DFT results

[r2SCAN] Y2MnCo2Si5 (space group C2/c): atomic volume = 15 Å³/atom
[r2SCAN] Mo₂HfO₅ (space group Pm3̄n): atomic volume = 12 Å³/atom
[r²SCAN+rVV10] VIn₂AsSe₆ (space group P2₁/m): atomic volume = 25 Å³/atom
[r2SCAN] TbFeO3 (space group Pnma): atomic volume = 11 Å³/atom; vs experiment: volume 11.39 Å³/atom (diffraction)
[r2SCAN] Ga₂ZnO₂ (space group P2₁/c): atomic volume = 14 Å³/atom
[r2SCAN] Ta₃GaN₆ (space group R3̄): atomic volume = 11 Å³/atom
[r2SCAN] BaB2C4 (space group Ama2): atomic volume = 13 Å³/atom
[r2SCAN] ordered BaGe₀.₅Si₀.₅P₂ (space group Pbca): atomic volume = 25 Å³/atom